Calculated properties

Rh2NiZn3 in P-3m1 by DFT (PBEsol) => bulk modulus 192 GPa
B6MgSc2, (10-10) surface slab, approximately 14 Å in thickness, {11-20}-oriented in the parent hexagonal frame, zirconium in place of the outermost scandium by DFT (PBEsol) => calculated band gap 0.00 eV
Mg5Ni in P-62m, Co substituting for Ni, 1 in 6 by r2SCAN meta-GGA => density of states within about 0.4 eV of the Fermi level 0.451 states/eV per atom, spin polarisation near the Fermi level -10.73 %, largest spin moment on one atom 1.826 μB
Y2BiCu3O6 in C2/m by DFT-LDA (remark: doubtful) => mean electron mass 2.12 electron masses
InAl7P4As4 in Pm, neutral P vacancy (site 4 of 4), 32-atom cell by DFT-LDA (remark: doubtful) => net spin moment of the cell 0.334 μB, largest spin moment on one atom 0.082 μB
Ca4O3F2 in C2/m, (001) surface, 14.3 Å film by DFT (PBEsol) => electron affinity 1.18 eV
Sr2Au3Ga6 in P-62m, (10-10) surface, 20.3 Å film by AM05 => work function 3.06 eV
Nb4Mn5Al in P4/mmm, neutral Mn vacancy (next to 6 Mn and 8 Nb), 40-atom cell by r2SCAN meta-GGA => density of states within about 0.4 eV of the Fermi level 0.523 states/eV per atom, spin polarisation near the Fermi level 2.47 %, largest spin moment on one atom 3.511 μB
rhombohedral BaBi3Pd2 in #166, neutral N interstitial, 24-atom supercell by TM => density of states within about 0.4 eV of the Fermi level 0.460 states/eV per atom
tetragonal As4Mg2SiSn in #82 by HSE06 hybrid DFT => volume 25.5 Å³ per atom
hexagonal BaGa2Pd3 in #191, Ga-site Cd, site fraction 1/12 by r2SCAN meta-GGA => substitution energy 0.64 eV
tetragonal Au3Pt12V in #123, neutral O interstitial, 32-atom supercell by DFT (PBEsol) => density of states within about 0.4 eV of the Fermi level 1.040 states/eV per atom
rhombohedral BaGaIrSr in #160, (11-20) surface plane, 8.7-Å-thick slab by r2SCAN meta-GGA => density of states within about 0.2 eV of the Fermi level 0.702 states/eV per atom
RuIr in I41/amd, Pt substituting for Ir, 1 in 16 by BEEF-vdW (remark: doubtful) => substitution energy 0.13 eV
tetragonal Au3Ba2GeSn4 in #115 by r2SCAN+rVV10+SOC => density of states within about 0.4 eV of the Fermi level 0.355 states/eV per atom
cubic MoRhZr2 in #225, (110) surface plane, 9.2-Å-thick slab by r2SCAN meta-GGA => work function 4.16 eV
Fe5GeNi6, (001) surface slab, roughly 10 angstroms thick, using the ordered phase's crystallographic axes, outermost iron atoms replaced by cobalt by DFT (PBEsol) => net moment 1.18 μB per atom
orthorhombic Cd2Se3Zn in #36, (110) surface plane, 4.1-Å-thick slab by PBEsol+D3 => calculated band gap 2.47 eV [experimental value: bulk Cd2Se3Zn (alloy, P63mc): band gap 1.99 eV (295 K, photoluminescence)]
SnGe7Se7Te in Pm, neutral Ge vacancy (site 3 of 7), 32-atom cell by rVV10 (remark: doubtful: the result may have an error that comes from the set-up or the analysis) => mean outward shift of the defect site's first shell of neighbours 0.532 Å
cubic AgInSn in #216, (110) surface plane, 4.7-Å-thick slab by HSE06 hybrid DFT => calculated band gap 0.00 eV
orthorhombic HfO4W in #65 by r2SCAN meta-GGA => volume 11.9 Å³ per atom
rhombohedral O6SnTiZn2 in #146 by WC => calculated band gap 2.63 eV
TlGaF6 in R-3, Si substituting for Ga, 1 in 4 by r2SCAN+D3(BJ) => substitution energy -2.38 eV
trigonal N2OTi6 in #162, Ti-site Bi, dopant: Bi, 16.7% by HSE06 hybrid DFT => density of states within about 0.4 eV of the Fermi level 0.291 states/eV per atom